At the r2SCAN level, orthorhombic AsPZn₃ (space group Cmme) (at 16 GPa) shows a volume of 16 Å³ per atom. At the PET-OMAD-S (machine-learned potential) level, trigonal ordered Si₀.₅Ge₀.₅ (space group P3m1) (-0.75% biaxial strain in the (0001) plane) shows a volume of 21 Å³ per atom. According to PBE+D3(BJ), WMoTe4 (space group P21/m) has a volume of 24 Å³ per atom. According to SevenNet-0 (machine-learned potential), tetragonal HfN₃Ti₂ (space group I4/mmm) (+1.2% biaxial strain in the (100) plane) has a volume of 11 Å³ per atom. At the PBEsol level, rhombohedral CoIn₂Li₄Zn (space group R3m) shows a volume of 15 Å³ per atom. At the PBE level, NaCl-type cupric oxide (remark: doubtful) shows a volume of 10 Å³ per atom. In the lab, CuO (C2/c) shows a volume of 10.13 Å³/atom (diffraction). At the PET-MAD-S 1.6 (machine-learned potential) level, monoclinic O₅TiW (space group Pm) (-3.6% uniaxial strain along [001]) shows a volume of 12 Å³ per atom. According to PBE+D3(BJ), hexagonal S₄TaW (space group P6̄m2) has a volume of 18 Å³ per atom. According to PBE, monoclinic tungsten diphosphide (at 6 GPa) has a volume of 14 Å³ per atom. Experimentally, WP2 (C2/m) at ambient pressure has a volume of 14.60 Å³/atom (diffraction). At the PBE level, vanadium dioxide(B) (-1% biaxial strain in the (100) plane) shows a volume of 11 Å³ per atom. Measurements on unstrained VO2 (C2/m) find a volume of 11.42 Å³/atom (diffraction). At the MACE-MPA-0 (machine-learned potential) level, cubic BaFeO3 (space group Pm-3m) (+0.5% biaxial strain in the (001) plane) shows a volume of 13 Å³ per atom. In experiments on unstrained BaFeO3 (R3m), the volume is 13.08 Å³/atom (293 K, diffraction). According to PBE, H4MnO2BrCl (space group Cm) has a volume of 15 Å³ per atom. At the PBE level, rhombohedral CsPt₂Se₃ (space group R3̄m) (at 4 GPa) shows a volume of 26 Å³ per atom. According to SevenNet-l3i5 (machine-learned potential), monoclinic GePdPt₃Si₃ (space group Pm) (-1% uniaxial strain along [100]) has a volume of 16 Å³ per atom. According to PBE+D3(BJ), trigonal ordered In₀.₂₅Ga₀.₇₅Se₀.₇₅S₀.₂₅ (space group P3m1) (+1% uniaxial strain along [0001]) has a volume of 25 Å³ per atom. At the PET-OMat-S (machine-learned potential) level, kieserite-type H₂MgO₅Se (space group C2/c) (-1.5% uniaxial strain along [010]) shows a volume of 11 Å³ per atom. According to PBE, cubic DyInLi₂ (space group Fm3̄m) has a volume of 21 Å³ per atom. At the LDA level, hexagonal boron arsenide (space group P6₃/mmc) shows a volume of 18 Å³ per atom. In experiments on BAs (F-43m), the volume is 13.63 Å³/atom (diffraction). At the PW91 level, trigonal ordered Sn₀.₆₂₅Si₀.₃₇₅ (space group P3m1) (+0.75% biaxial strain in the (0001) plane) shows a volume of 31 Å³ per atom. According to PBE, Ca2TiTaO6 (space group P4/mmm) (at 12 GPa) has a volume of 12 Å³ per atom. At the r2SCAN level, W2MoSi6 (space group C222) (-1.2% biaxial strain in the (100) plane) shows a volume of 13 Å³ per atom. At the PBEsol level, rhombohedral ordered AgTa₀.₅Nb₀.₅O₃ (space group R3) shows a volume of 12 Å³ per atom. According to EAM (force field), NiAg (space group Pm-3m) has a volume of 14 Å³ per atom. At the PET-OMat-S (machine-learned potential) level, tetragonal NbO₆Sr₂Ti (space group P4/mmm) (-0.8% biaxial strain in the (110) plane) shows a volume of 13 Å³ per atom. According to PBE+U, Gd3Fe11B4 (space group P6/mmm) has a volume of 13 Å³ per atom. According to rigid-ion Morse (force field), A-type neodymium oxide (+1% biaxial strain in the (0001) plane) has a volume of 16 Å³ per atom. As measured, unstrained Nd2O3 (P321) has a volume of 15.35 Å³/atom (diffraction). According to PET-OMat-S (machine-learned potential), orthorhombic SRO (space group Imma) (-0.75% biaxial strain in the (001) plane) has a volume of 12 Å³ per atom. In the lab, unstrained SrRuO3 (Pnma) shows a volume of 12.08 Å³/atom (diffraction). According to PET-OMat-S (machine-learned potential), Sc2GeSiO7 (space group Cm) (+0.8% biaxial strain in the (001) plane) has a volume of 12 Å³ per atom. At the r2SCAN+rVV10 level, rhombohedral AlAsBN (space group R3m) (at 2 GPa) shows a volume of 12 Å³ per atom. According to PBE, monoclinic ordered Mg₀.₂₅Cd₀.₂₅Zn₀.₅O (space group Pm) (+1.6% biaxial strain in the (001) plane) has a volume of 14 Å³ per atom. According to PET-OMat-S (machine-learned potential), tetragonal LaLiO₆Ru₂ (space group P4/mmm) (at 20 GPa) has a volume of 11 Å³ per atom. According to PBEsol, orthorhombic AlF₅Fe (space group Immm) has a volume of 12 Å³ per atom. Measurements on it find a volume of 11.71 Å³/atom (diffraction).